PBE+U predicts that orthorhombic V<sub>2</sub>ZnPb<sub>2</sub>O<sub>8</sub> (Cmce) has a unit-cell edge length a of 7.438 Å, a b-axis lattice constant of 13.11 Å and a c-axis lattice parameter of 8.432 Å.
DFT-PBEsol gives In2S2Te (I4/mmm) a unit-cell edge length a of 4.815 Å, a c-axis lattice parameter of 9.867 Å, a D<sub>calc</sub> of 6.117 g/cm3 and a ⟨d<sub>NN</sub>⟩ of 2.798 Å.
DFT-PBE predicts that SrSc2SnO6 (R32) has a unit-cell edge length a of 5.682 Å, a c-axis lattice parameter of 14.30 Å, a D<sub>calc</sub> of 4.885 g/cm3 and a ⟨d<sub>NN</sub>⟩ of 2.052 Å.
DFT-PBEsol gives monoclinic GaScYN<sub>3</sub> (Cm) (under biaxial strain of -1% in the (001) plane) a unit-cell edge length a of 14.18 Å, a b-axis lattice constant of 3.177 Å, a c-axis lattice parameter of 6.372 Å, a D<sub>calc</sub> of 5.824 g/cm3, a ⟨d<sub>NN</sub>⟩ of 2.145 Å and a minimum distance from Ga to its nearest neighbors of 2.014 Å.
DFT-PBEsol gives orthorhombic AlGaNi<sub>8</sub>Y<sub>2</sub> (Cmmm) a unit-cell edge length a of 4.931 Å, a b-axis lattice constant of 8.353 Å, a c-axis lattice parameter of 7.931 Å, a D<sub>calc</sub> of 7.565 g/cm3, a ⟨d<sub>NN</sub>⟩ of 2.481 Å and a minimum distance from Al to its nearest neighbors of 2.425 Å.
DFT-PBE predicts that orthorhombic CoFeB<sub>2</sub> (Pmc2<sub>1</sub>) has a unit-cell edge length a of 3.007 Å, a b-axis lattice constant of 3.947 Å, a c-axis lattice parameter of 5.291 Å, a D<sub>calc</sub> of 7.213 g/cm3, a ⟨d<sub>NN</sub>⟩ of 1.960 Å and a minimum distance from Co to its nearest neighbors of 2.091 Å.
PBE+D3(BJ) predicts that ScSbSe2Te (R3m) has a unit-cell edge length a of 3.983 Å, a c-axis lattice parameter of 28.62 Å, a D<sub>calc</sub> of 5.728 g/cm3 and a ⟨d<sub>NN</sub>⟩ of 2.790 Å.
DFT-PBE gives cubic Tc (Fm-3m) a unit-cell edge length a of 3.869 Å, a D<sub>calc</sub> of 11.23 g/cm3, a ⟨d<sub>NN</sub>⟩ of 2.736 Å and a minimum distance from Tc to any other atom of 2.736 Å. Measurements on Tc (hexagonal, P63/mmc) find a density of 11.5 g/cm³ (293.15 K).
DFT-PBE predicts that rhombohedral Co<sub>13</sub>Mn<sub>6</sub>Lu<sub>5</sub> (R-3m) has a unit-cell edge length a of 4.883 Å and a c-axis lattice parameter of 48.25 Å.
DFT-PBEsol gives trigonal Hg<sub>2</sub>CdSe<sub>3</sub> (P3m1) a unit-cell edge length a of 4.333 Å, a c-axis lattice parameter of 10.59 Å, a D<sub>calc</sub> of 7.237 g/cm3 and a ⟨d<sub>NN</sub>⟩ of 2.649 Å.
DFT-PBEsol predicts that hexagonal TiSiC<sub>2</sub> (P6<sub>3</sub>mc) (under biaxial strain of +3% in the (0001) plane) has a unit-cell edge length a of 3.264 Å, a c-axis lattice parameter of 10.46 Å, a D<sub>calc</sub> of 3.442 g/cm3, a ⟨d<sub>NN</sub>⟩ of 1.946 Å, a minimum distance from C to its nearest neighbors of 1.901 Å and a d<sub>max</sub> from C to its first coordination shell of 2.051 Å.
DFT-PBEsol gives KAg3Se2 (C2/m) (+2.4% biaxial strain in the (010) plane) a unit-cell edge length a of 16.67 Å, a b-axis lattice constant of 4.229 Å, a c-axis lattice parameter of 8.927 Å, a D<sub>calc</sub> of 6.051 g/cm3, a ⟨d<sub>NN</sub>⟩ of 2.746 Å and a minimum distance from Se to its nearest neighbors of 2.592 Å. Experimentally, KAg3Se2 (C2/m) has a = 16.61, b = 4.384, c = 8.759 Å (crystal structure determination, on the paper's own axes).
DFT-PBEsol predicts that an atomically thin sheet of SnS<sub>2</sub> has a unit-cell edge length a of 3.644 Å, a ⟨d<sub>NN</sub>⟩ of 2.570 Å, a vertical distance between the top and bottom atoms of 2.950 Å, a minimum distance from Sn to its nearest neighbors of 2.570 Å and a d<sub>max</sub> from Sn to its first coordination shell of 2.570 Å.
DFT-PBE predicts that cubic InTe (Pm-3m) has a unit-cell edge length a of 3.885 Å, a D<sub>calc</sub> of 6.867 g/cm3 and a ⟨d<sub>NN</sub>⟩ of 3.364 Å. As measured, InTe (I4/mcm) has a density of 6.29 g/cm³ (298 K).
DFT-PBEsol gives rhombohedral LiHNb<sub>2</sub>O<sub>6</sub> (R3) (pressure: 3 GPa) a unit-cell edge length a of 4.819 Å, a c-axis lattice parameter of 14.07 Å, a D<sub>calc</sub> of 5.102 g/cm3, a ⟨d<sub>NN</sub>⟩ of 1.731 Å, a minimum distance from Nb to its nearest neighbors of 1.861 Å and a d<sub>max</sub> from Nb to its first coordination shell of 2.042 Å.
DFT-PBE predicts that open-framework Si (Si24) (-1.2% axial strain in the [010] direction) has a unit-cell edge length a of 3.860 Å, a b-axis lattice constant of 10.62 Å, a c-axis lattice parameter of 12.78 Å, a D<sub>calc</sub> of 2.136 g/cm3, a ⟨d<sub>NN</sub>⟩ of 2.340 Å and a minimum distance from Si to its nearest neighbors of 2.330 Å. Experimentally, Si (Cmcm) has a = 3.818, b = 10.692, c = 12.637 Å (powder X-ray diffraction, on the paper's own axes). Experimentally, unstrained Si (Si24, Cmcm) has a density of 2.163 g/cm³.